Simulation summary

At the DFT (PBEsol) level, the (11-20) surface of wurtzite SiGe [P63mc] (7.8 Å film, hydrogen-capped) shows an ionization potential of 4.8 eV.
At the DFT (PBEsol) level, the (100) surface plane of orthorhombic ordered W0.5Mo0.5 [#65] (t_film = 11.1 Å) shows a work function of 4.1 eV.
According to PW91, a (11-20) film of InGaN2 (about 8 Å thick (on the ordered crystal's own axes)) has a calculated band gap of 0.8 eV.
At the PET-OMAD-S+D3(BJ) (machine-learned potential) level, an Al dopant on a Sn site in monoclinic Sn2TiS6 [#12] (1-in-6 replacement) shows an energy of substitution of -0.8 eV.
At the r2SCAN meta-GGA level, cubic ordered Si0.5Sn0.375Ge0.125 [#221] shows a bulk modulus K of 77 GPa.
According to r2SCAN meta-GGA, monoclinic Si2CSn [#8] has a mean atomic volume of 18 Å³ per atom.
According to DFT (PBE), the (001) surface plane of rock-salt rubidium bromide (t_film = 17.0 Å) has a surface energy σ of 0.1 J m-2.
According to SevenNet-l3i5 (machine-learned potential), the (001) surface of Na4IrO4 [I4/m] (9.4 Å film) has a surface energy σ of 0.4 J m-2.
At the DFT (PBE) level, the (010) surface plane of orthorhombic BiYbSb [#38] (t_film = 6.9 Å) shows a calculated band gap of 0.0 eV.
According to HSE06@PBE, the (110) surface plane of pyrite-type zinc diselenide (t_film = 6.7 Å) has a calculated band gap of 1.6 eV.
At the HSE06 hybrid DFT level, a two-dimensional crystal of monoclinic ordered Hf0.5Ti0.5S2 [#10] (number of layers: 3) shows an ionization potential of 6.5 eV.
At the DFT-LDA level, alpha-bismuth shows an a-axis length of 4.500 Å, a cell parameter along the c axis of 11.51 Å, a calculated density of 10.32 g/cm^3, an average distance from each atom to its closest neighbor of 3.063 Å and a minimum interatomic distance of 3.063 Å. In the lab, it shows a = 4.537, c = 11.838 Å (trigonal, hexagonal axes) and a density of 9.808 g/cm³ (298 K).
According to DFT (PBEsol), a Sc dopant on a Ti site in hexagonal TiSiC2 [#186] (1-in-8 replacement) (remark: doubtful: the moment doesn't fit the electron count, so bands are partly filled on this k-mesh) has a total spin moment per cell of 0.892 μ_B and a max. atomic spin moment m_s of 0.103 μ_B.
At the PET-MAD-S 1.6+D3(BJ) (machine-learned potential) level, monoclinic ordered Hf0.8Ti0.2Se2 [#12] shows a ΔE_f of -1.5 eV per atom.
At the DFT (PBE) level, rhombohedral InAl3Mg2S8 [#166] shows a relative permittivity ε_r (electronic contribution, averaged over directions) of 5.798.
According to DFT-LDA, the (010) surface plane of orthorhombic MoTa [#65] (t_film = 11.6 Å) has a DOS within ~0.2 eV of E_F of 0.837 states/eV per atom.
According to DFT (PBEsol), the (110) surface of HgTe [F-43m] (11.8 Å film) has a CBM depth below vacuum of 4.6 eV. In experiments on HgTe (F-43m), the electron affinity is 5.5 eV.
According to PBEsol+D3(BJ), the (100) surface plane of orthorhombic ordered Sn0.5Si0.5O2 [#31] (t_film = 8.9 Å) has a calculated band gap of 0.5 eV.
According to PBE+rVV10L, the (001) surface plane of cubic ZnSb2 [#205] (t_film = 16.4 Å) has a DOS within ~0.2 eV of E_F of 0.412 states/eV per atom.
At the optB88-vdW level, orthorhombic Cd3ZnCu4Ag4 [#25] (remark: doubtful: it includes the strain energy of another functional's geometry) shows a ΔE_f of 0.1 eV per atom.
According to optB88-vdW, a neutral N vacancy (next to 6 Sc) in Sc3In2N5 [R-3m] (30-atom cell, from the pure elements) (remark: doubtful: it includes the strain energy of another functional's geometry) has an E_f of 4.4 eV.
According to DFT (PBE), a Nb dopant on a W site (next to 4 Mo and 4 W) in orthorhombic Mo2W3Ta2 [#42] (dopant: Nb, 8.33%) has a DOS within ~0.4 eV of E_F of 0.536 states/eV per atom.
According to PET-OMat-S (machine-learned potential), P substituting for Te (site 3 of 3) in a sheet of Sb4Se3Te3 (1 in 6) has an energy of substitution of 0.9 eV.
At the DFT (PBEsol) level, Sc2ZnPb [P4/mmm] shows a mean atomic volume of 21 Å³ per atom.
At the PBE+D3(BJ) level, a two-dimensional crystal of monoclinic ordered WS1.5Se0.5 [#12] (number of layers: 2) shows an ionization potential of 5.5 eV.
At the r2SCAN+D3(BJ)-ATM level, Na3LiH4 [Pm-3m] shows an average electron effective mass of 0.63 mₑ.
According to DFT-LDA, neutral antisite Se on the S sublattice in hexagonal MoSSe [#187] (24-atom simulation cell) has a calculated largest spacing between adjacent energy levels near the Fermi level of 0.660 eV and a calculated energy gap between occupied and unoccupied states of 0.660 eV. In experiments on MoSSe (P3m1), the band gap is 1.96 eV (film, 1 layer, 13 K, scanning tunnelling spectroscopy).
At the LAK level, a neutral Sr vacancy in fluorite-type SrCl2 [Fm-3m] (24-atom cell, Sr-rich) (remark: doubtful: it includes the strain energy of another functional's geometry) shows an E_f of 11.3 eV.
At the revTPSS level, a neutral Hg vacancy in monoclinic HgMg3S3Se [#6] (32-atom cell, chemical potentials of the pure elements) (remark: doubtful: it includes the strain energy of another functional's geometry) shows an E_f of 1.9 eV.
According to r2SCAN meta-GGA, a Cu dopant on a Zn site (site 2 of 2) in rhombohedral Zn2MgO3 [#146] (1-in-8 replacement) has an a-axis length of 5.641 Å, a cell parameter along the c axis of 15.45 Å, an avg. dopant–NN distance (4 neighbors) of 1.981 Å and a relative change in mean atomic volume of -0.140 %.
According to HSE06 hybrid DFT, the (110) surface of zinc-blende AlAs [F-43m] (16.1 Å film) has a calculated band gap of 1.7 eV. In experiments on bulk AlAs (zinc blende, F-43m), the band gap is 2.15 eV (300 K, indirect).
At the PBE0@PBE level, K2Zn6O7 [P42/mnm] shows a calculated band gap of 3.3 eV.